Compound & Space group & Method & Cell volume per atom [Å3/atom] & experimental value \\
\hline
La2LuAlO6 & P4/mmm & MACE-MPA-0 (machine-learned potential) & 13.1 & - \\
rock-salt scandium arsenide & - & MS2 & 20.4 & volume 20.39 Å³/atom (diffraction) \\
ZrSiO4 & F-43m & RPBE & 24.1 & ZrSiO4 (I41/amd): volume 10.97 Å³/atom (diffraction) \\
SnSi₄C₂Ge₃ & Cm & GFN1-xTB (tight binding) & 17.7 & - \\